Compound  Symmetry  System  measured  Theory  Volume per atom [Å3/atom]
orthorhombic GaTiV2  Cmcm  -  -  DFT-PBEsol  14.4
triclinic Bi16Ca16Mg7W  P1  -  -  r²SCAN+rVV10  30.7
hexagonal YAlO3 (yttrium orthoaluminate)  P6_3cm  -  YAlO3 (P63/mmc): volume = 12.34 Å³/atom (diffraction)  DFT-r2SCAN  11.7
trigonal Al3O2Sc9  P-3m1  -  -  DFT-r2SCAN  18.3
ZrPd6Bi  P4/mmm  -  -  DFT-r2SCAN  16.6
monoclinic GeKS4Y  P2_1  -  -  DFT-r2SCAN  25.6
tetragonal ordered ZnTe0.5Se0.5  I-42d  -  -  r²SCAN+rVV10  25.1
rhombohedral As2BaPb2  R-3m  -  -  r²SCAN+rVV10  31.6
tetragonal GaNdSb2  I-42d  -  -  DFT-r2SCAN  26.8
orthorhombic GaYZr2  Cmcm  -  -  DFT-r2SCAN  23.7
monoclinic B4Ce2Ni3Ru3  P2/m  -  -  DFT-r2SCAN  12.2
Lu2Zr2O7  C2/m  -  -  r²SCAN+rVV10  15.6
triclinic AgO48Si15Zn16  P1  -  -  DFT-r2SCAN  11.1
orthorhombic O5UW  P222_1  -  -  DFT-r2SCAN  14.2
trigonal F6HfIn2  P-3m1  -  -  DFT-r2SCAN  21.1
orthorhombic BCoFe  Ima2  -  -  DFT-r2SCAN  8.8
Hf3SiO8  C2  no spin  -  r²SCAN+rVV10  10.5
ZnNiW2O8  P2/c  -  -  r²SCAN+U  10.8
monoclinic BPd18Te24  Cm  non-spin-polarized  -  DFT-r2SCAN  23.4
hexagonal AlSc2  P6_3/mmc  -  -  DFT-r2SCAN  21.3
cubic Pb15Te16Zn  Im-3m  -  -  HSEsol  32.7
ZnGa10O16  R3m  -  -  DFT-r2SCAN  10.4
BiCuP2Te6  R-3  -  -  r²SCAN+rVV10  30.7
orthorhombic Cu3Er2Si  Pmm2  -  -  DFT-r2SCAN  17.6
orthorhombic Mg2GeO4 (magnesium orthogermanate)  Imma  -  Mg2GeO4 (Fd-3m): volume = 10.01 Å³/atom (diffraction)  DFT-r2SCAN  10.2
Zr3Tc2In  P4/mmm  -  -  r²SCAN+rVV10  19.0
orthorhombic NiPTi  Pnma  -  -  DFT-r2SCAN  12.3
tetragonal MoPa2  I4/mmm  -  -  DFT-r2SCAN  21.2
α-SrSiO3  C2/c  -  volume = 14.92 Å³/atom (293 K, diffraction)  r²SCAN+rVV10  14.7
rhombohedral AsTeY2  R-3m  -  -  r²SCAN+rVV10  26.6
Ti2AgSi2  C2/m  -  -  DFT-r2SCAN  15.6
triclinic CuGe4O12Tb2  P-1  -  volume = 13.33 Å³/atom (diffraction)  DFT-HSE06  13.4